{"formula": "Co3Pt4Cu5", "sg": "P3m1", "xc": "AM05", "net magnetic moment μ [μB/atom]": 0.46}
{"formula": "Al4 Co2 Fe1", "sg": "I4/mmm", "xc": "WC", "remark": "doubtful: it includes the strain energy of another functional's geometry", "formation energy from the elements [eV/atom]": -0.44}
{"formula": "SnTiS2Se2", "sg": "P-1", "case": "on the lattice of SnSiS2Se2", "xc": "r2SCAN+D3(BJ)", "DOS near E_F (about ±0.2 eV) [states/eV per atom]": 0.202}
{"formula": "Ag2CoSiTe4", "sg": "I-4", "xc": "PET-OMat-S (machine-learned potential)", "remark": "not the ground state; without LO-TO splitting", "highest phonon wavenumber at q = 0 (without LO–TO splitting) [cm⁻¹]": 312}
{"formula": "YGaF6", "sg": "Fm-3m", "xc": "PBEsol", "remark": "doubtful", "directional harmonic mean hole mass ⟨1/m_h*⟩⁻¹ [m_0]": 3.766}
{"formula": "Al2Co5Ni", "sg": "I4/mmm", "xc": "PET-OMat-S (machine-learned potential)", "formation energy from the elements [eV/atom]": -0.22}
{"formula": "B1 Hf4 O3", "sg": "Pm-3m", "xc": "LDA", "remark": "doubtful: it includes the strain energy of another functional's geometry", "formation energy from the elements [eV/atom]": -2.20}
{"formula": "Al1 O1 Zr2", "sg": "P6_3/mmc", "xc": "LDA", "calculated E_gap [eV]": 0.00}
{"formula": "RhCu", "sg": "I41/amd", "xc": "MACE-MPA-0 (machine-learned potential)", "elastic constant C44 [GPa]": 87.72, "Poisson's ratio ν_H in the Hill approximation": 0.335, "longitudinal sound velocity v_l (polycrystalline) [km/s]": 4.977, "v_t (polycrystal) [km/s]": 2.479, "Debye temperature (elastic) [K]": 351.0}
{"formula": "Ni", "sg": "Fm-3m", "xc": "TPSS", "DOS near E_F (about ±0.2 eV) [states/eV per atom]": 1.529, "average band velocity magnitude at E_F [10⁵ m/s]": 2.949, "spin polarisation near the Fermi level [%]": -78.92, "largest local magnetic moment (spin contribution) [μ_B]": 0.656, "observed": "ordered moment = 0.6 μB (for Ni, reduced to saturation at 0 K)"}
{"formula": "CsPbInCl6", "sg": "P312", "case": "-0.75% biaxial strain in the (0001) plane", "xc": "DSH", "calculated E_gap [eV]": 6.36}
{"formula": "Ag1 Li1 O4 W1", "sg": "I-4", "xc": "PBEsol", "average volume per atom [Å^3/atom]": 15.6}
{"formula": "ZrCo5", "sg": "Cmmm", "xc": "PBEsol", "theoretical density [g/cm^3]": 9.012, "average nearest-neighbour interatomic distance [angstrom]": 2.429, "a-axis length [angstrom]": 3.602, "b lattice parameter [angstrom]": 10.95, "c-axis lattice parameter [angstrom]": 3.607, "shortest Co nearest-neighbor distance [angstrom]": 2.367}
{"formula": "Br1 Cl2 Rb1", "sg": "R-3m", "xc": "PET-OMAD-S (machine-learned potential)", "Voigt–Reuss–Hill shear modulus [GPa]": 4.98, "E_Hill [GPa]": 13.11, "elastic constant C11 [GPa]": 19.67, "elastic constant C12 [GPa]": 10.43, "elastic constant C13 [GPa]": 5.13, "elastic constant C33 [GPa]": 26.57}
{"formula": "At2 Cl2 Cs2 Sn1", "sg": "I4/mmm", "xc": "r2SCAN", "a-axis length [angstrom]": 5.645, "c-axis lattice parameter [angstrom]": 19.40, "theoretical density [g/cm^3]": 4.702, "average nearest-neighbour interatomic distance [angstrom]": 3.206}
{"formula": "SnGe2C4Si", "sg": "Ama2", "xc": "HSE06", "energy per atom referenced to the I-4 atomic arrangement [meV per atom]": 27.26}
{"formula": "C1 Co1 Er1", "sg": "P4_2/mmc", "case": "+1.6% axial strain in the [100] direction", "xc": "HSE06", "DOS near E_F (about ±0.2 eV) [states/eV per atom]": 0.206, "spin polarisation near the Fermi level [%]": 27.87, "largest local magnetic moment (spin contribution) [μ_B]": 2.973}
{"formula": "Mn1 O3 Ti1", "sg": "R3c", "xc": "CHGNet 0.3.0 (machine-learned potential)", "remark": "not the ground state", "average volume per atom [Å^3/atom]": 11.1, "observed": "Mn1 O3 Ti1 (R-3): volume = 10.89 Å³/atom (diffraction)"}
{"formula": "As1 Cu5 Mn1", "sg": "P4/mmm", "xc": "r2SCAN", "a-axis length [angstrom]": 3.742, "c-axis lattice parameter [angstrom]": 6.831, "theoretical density [g/cm^3]": 7.768, "average nearest-neighbour interatomic distance [angstrom]": 2.505, "minimum distance from As to its nearest neighbors [angstrom]": 2.465, "maximum first-shell As–neighbour separation r_max [angstrom]": 2.465}
{"formula": "VTaCoSi2", "sg": "I-4m2", "case": "on the lattice of ZrTaCoSi2", "xc": "PBEsol", "net magnetic moment μ [μB/atom]": 0.67}
{"formula": "Al3 As2 B1 P2", "sg": "Cmm2", "xc": "r2SCAN", "directional harmonic mean hole mass ⟨1/m_h*⟩⁻¹ [m_0]": 0.332}
{"formula": "ZnPo", "sg": "F-43m", "xc": "B3PW91", "average volume per atom [Å^3/atom]": 32.0, "observed": "volume = 31.39 Å³/atom (diffraction)"}
{"formula": "Ni1 Ru2 Ti1", "sg": "P4/mmm", "xc": "LAK", "average volume per atom [Å^3/atom]": 13.7}
{"formula": "MnP-type IrSi", "case": "+1.5% isotropic strain within the (001) plane", "xc": "r2SCAN", "average volume per atom [Å^3/atom]": 14.4, "observed": "unstrained IrSi (Pnma): volume = 13.99 Å³/atom (diffraction)"}